First-principles data

[PET-MAD-S 1.6 (machine-learned potential)] SrBaTe₂ (space group No. 160): elastic constant C44 = 20.44 GPa, ν_H = 0.273, longitudinal sound velocity v_l (polycrystalline) = 3.364 km/s, polycrystalline shear wave velocity = 1.881 km/s, Debye temperature derived from elastic moduli = 181.3 K
[r2SCAN] GaNi₄Nb (space group No. 12), +2% biaxial strain in the (010) plane, other dimensions held: average nearest-neighbor distance = 2.553 angstrom, minimum first-shell coordination distance d_min of Ni = 2.545 angstrom, longest Ni–neighbour distance in the first coordination sphere = 2.779 angstrom
[r2SCAN+D3(BJ)-ATM] Cu₂K₂SSe (space group No. 38): lowest q = 0 optical phonon frequency ν_opt (minus sign if imaginary) = 34.10 cm^-1, one-third of the trace of the high-frequency dielectric tensor = 4.361, n_avg (long-wavelength limit, mean over directions) = 2.088
[rVV10] Zr₂SeS (space group No. 74): electronic density of states near the Fermi level (within about 0.2 eV) = 0.750 states/eV per atom
[HSE06] Al₃Ba (space group No. 47) (remark: doubtful): mean Fermi speed = 8.624 10⁵ m/s
[HSE06] MnNiCu2 (space group I-4m2): ΔH_f = -0.08 eV atom⁻¹
[PBEsol] CsLiZrF6 (space group P312): volume = 18.5 Å³/atom
[PBEsol] Cs2Mg2CuAgSe4 (space group C2/m): one-third of the trace of the high-frequency dielectric tensor = 5.139, n_avg (long-wavelength limit, mean over directions) = 2.267
[PBEsol] SnBaN₂ (space group No. 122): bulk modulus K = 87 GPa
[SOGGA] GaCuPdIr (space group No. 216), +1% biaxial strain in the (001) plane: volume = 13.3 Å³/atom
[PBEsol] Au₄SrP₂ (space group No. 166) (remark: without LO-TO splitting): highest phonon wavenumber at q = 0 (without LO–TO splitting) = 226 cm^-1
[evGW0@PBEsol] CaMg3Se4 (space group Cm): calculated minimum direct energy gap = 4.080 eV
[r2SCAN] Na₄SeS₃ (space group No. 156): volume = 22.8 Å³/atom
[HSE06] Cd3ZnO4 (space group P-43m): calculated minimum direct energy gap = 1.224 eV [lab value: Cd3ZnO4 (alloy, Fm-3m): optical gap 2.8 eV]
[r2SCAN+rVV10] GaScN₂ (space group No. 166), +2% uniaxial strain along [0001]: volume = 10.5 Å³/atom
[r2SCAN] Zn₂AgMg₃ (space group No. 123): volumetric mass density = 4.909 g/cm³, average nearest-neighbor distance = 2.831 angstrom, a-axis length = 3.322 angstrom, lattice parameter c = 9.547 angstrom, average nearest-neighbor distance at the 8-coordinate Ag site = 2.856 angstrom